DFT results

Formula  Symmetry  Case  measured  Functional  Remark  Result
AgNi₅Se  P4/mmm, #123  -  -  HISS  -  calculated Eg 0.00 eV
CdGa7  Fm-3m  -  -  LDA  -  cell volume per atom 17.8 Å³ per atom
Mo₂S₇TeW₂  P3m1, #156  uniaxial strain ∥ [112̄0]: -0.8%  -  HSE06+D3  -  avg. transverse strain εT 0.169 %
Cu2TlIn5P4S4  I-42m  -  -  HSE06  -  calculated Eg 0.90 eV
Ba₂CaRuSe₆  I4/m, #87  -  -  mBEEF  -  magnetization M 0.00 μ_B/atom
AgCdLiS₄Si  I4̄, #82  -  -  GAM  -  E_f -0.65 eV atom⁻¹
CGaHfMn  P6̄m2, #187  -  -  PBEsol  -  near-Fermi-level density of states (DOS, window half-width ≈ 0.2 eV) 0.589 states/eV per atom; spin polarization P close to the Fermi level -22.72 %; largest local spin magnetic moment μ_spin 1.371 μ_B; magnetocrystalline anisotropy energy E_MCA (positive favors an easy axis) -0.128 meV atom⁻¹; E_MCA/V (easy axis positive) -1.554 MJ/m³; element-resolved orbital moment for the most magnetic element 0.007 μ_B
C₁₈H₁₂N₄  P1̄, #2  pressure: 2 GPa  C18H12N4 (P-1) at ambient pressure: volume = 11.19 Å³/atom (295 K, diffraction)  HSE06+D3  -  cell volume per atom 9.5 Å³ per atom
Ba₂In₇Sn  P4̄m2, #115  -  -  PET-OMat-S (machine-learned potential)  without LO-TO splitting  ω_max(Γ) 153 cm-1
Tl2CrF6  P-3m1  -  -  TM  doubtful: the cell isn't fully relaxed  magnetization M 0.22 μ_B/atom
CsCl-type iron monoaluminide  -  biaxially strained by -0.8% in the (111) plane  -  r2SCAN+SOC  -  magnetization M 0.39 μ_B/atom
Ag₃GeS₄  Pmn2₁, #31  -  -  r2SCAN  -  a-axis length 7.781 Å; unit-cell parameter b 6.883 Å; lattice parameter c 6.653 Å; ρ_calc 4.889 g/cm^3; mean nearest-neighbour distance 2.332 Å; distance from germanium to the closest atom in its first coordination shell 2.229 Å
BaSb₃  P2₁/c, #14  biaxially strained by -2.4% in the (001) plane  -  r2SCAN  -  elastic strain energy 5.895 meV atom⁻¹; avg. in-plane stress (+ = tension) -1.050 GPa
La₄O₃  I4/mmm, #139  biaxially strained by -1% in the (001) plane  -  MN15-L  -  near-Fermi-level density of states (DOS, window half-width ≈ 0.2 eV) 0.598 states/eV per atom
Ag₂Co₂CuNi  C2/m, #12  -  -  PBEsol  -  ρ_calc 9.919 g/cm^3; mean nearest-neighbour distance 2.473 Å; a-axis length 8.836 Å; unit-cell parameter b 5.273 Å; lattice parameter c 7.522 Å; lattice angle β of the conventional cell 119.4 °
AlMn₃Ta₂  Cmmm, #65  -  -  rVV10  -  magnetization M 0.31 μ_B/atom